Computed values

| formula | symmetry | measured | theory | volume [Å³/atom] |
|---|---|---|---|---|
| molybdenum phosphide (MoP) | P-6m2 | volume = 14.35 Å³/atom (diffraction) | PET-OMAD-S (machine-learned potential) | 14.1 |